Calculated properties

Crystal  Space group  Case  Method  Remark  Result  lab value
alpha-GaAgO₂  R3̄m  [0001] axis strained uniaxially by -0.8%  LAK  -  electron effective mass m* 0.34 m₀  -
gray As  R3̄m  [11̄00] axis strained uniaxially by +2%  r²SCAN+D3(BJ)  without LO-TO splitting  highest-frequency Γ mode without LO–TO splitting 258 cm-1  unstrained As (R-3m): highest zone-centre phonon = 257 cm⁻¹ (A1g mode, crystalline As, Raman spectroscopy)
LaRuPb  P4/nmm  -  PET-MAD-S 1.6 (machine-learned potential)  without LO-TO splitting  highest-frequency Γ mode without LO–TO splitting 161 cm-1  -
MnPt2Ga  Fm-3m  -  PBEsol  doubtful: the cell is unstable against strain in DFT  elastic stiffness coefficient c11 152.4 GPa; elastic stiffness coefficient c12 223.2 GPa; elastic stiffness coefficient c44 80.26 GPa  -
AgAuCl4  C2/m  -  r²SCANh  -  calculated band gap Eg 1.56 eV  -
A15 Mo3Al  Pm-3n  +2% uniaxial strain along [111]  MN12-SX  -  calculated band gap Eg 0.00 eV  unstrained Mo3Al (A15, Pm-3n): band gap = 0 eV (a metal, no gap)
PtSnS₃Se  Pm  -  evGW0@r²SCAN  -  calculated lowest direct band-gap energy E_dir 2.264 eV; median optical transition energy 4.849 eV  -
cubic perovskite SnPbO₃  Pm3̄m  -  PBEsol  -  volume per atom 13.4 Å3/atom  SnPbO3 (Fd-3m): volume = 15.39 Å³/atom (diffraction)